DFT results

Ba₃In₂O₆ (I4/mmm) by DFT-PBEsol → average volume per atom 17.1 Å^3/atom [measured: volume = 17.33 Å³/atom (diffraction)]
W4Si3C (Fmm2) by DFT-PBEsol → DOS near EF (about ±0.4 eV) 0.355 states/eV per atom, shear modulus (VRH average) 109.3 GPa, Hill Young's modulus EH 285.9 GPa, frequency of the highest optical mode at Γ in the computed cell 500.9 cm⁻¹, WC–WSi mixing energy (P6̄m2 endmembers as reference) 264.6 meV atom⁻¹, ν_VRH 0.307
AuOSY (Cmme) by MACE-MPA-0+D3(BJ) (machine-learned potential) → average volume per atom 16.9 Å^3/atom
Cu₂In (Cmcm) by DFT (LDA) → average volume per atom 14.1 Å^3/atom
Ca₅NbO₆ (C2/m), +1.2% [100] uniaxial strain by DFT-HSE06 → calculated bandgap 0.00 eV
Ge3S2Se3Te (P3m1), on the lattice of Hf3S2Se3Te by r2SCAN+rVV10 → lowest zone-center optical phonon frequency (negative if imaginary) 13.77 cm⁻¹
Al₂BGaN₄ (I4̄2m), -1% (001) biaxial strain by DFT-PBEsol → total energy per atom referenced to zero strain 2.192 meV atom⁻¹, avg. in-plane stress (+ = tension) -3.690 GPa
ScRh2CuB (P4/mmm) by DFT-r2SCAN → mass per unit volume 8.049 g/cm3, average nearest-neighbor distance 2.187 Å, unit-cell edge length a 4.111 Å, lattice parameter c 3.968 Å, average of the 2 shortest interatomic distances from the Cu site 1.984 Å
Ga2AlSb3 (Cmc21) by DFT-r2SCAN → lowest zone-center optical phonon frequency (negative if imaginary) 45.27 cm⁻¹, lattice thermal conductivity at room temperature, averaged over x, y and z 36.63 W/(m·K), directionally averaged lattice thermal conductivity at room temperature without isotope scattering 37.33 W/(m·K)
NiAs-type CuSn, +1.2% (101̄0) biaxial strain by HSE03 → lowest zone-center optical phonon frequency (negative if imaginary) 97.18 cm⁻¹
C₄N₂Nb₃Ti₃ (P4mm) by DFT-PBEsol → DOS near EF (about ±0.4 eV) 0.369 states/eV per atom, shear modulus (VRH average) 202.8 GPa, Hill Young's modulus EH 497.1 GPa, C11 563.6 GPa, C12 226.0 GPa, C13 116.4 GPa
Li₃S₃Sc₂Te₃Y (P31m) by DFT-PBEsol → reciprocal of the direction-averaged inverse hole effective mass 0.319 mₑ, shear modulus (VRH average) 14.37 GPa, Hill Young's modulus EH 38.85 GPa, frequency of the highest optical mode at Γ in the computed cell 388.7 cm⁻¹, LiYSTe–LiScSTe mixing energy (P3m1 endmembers as reference) 4.322 meV atom⁻¹, ν_VRH 0.352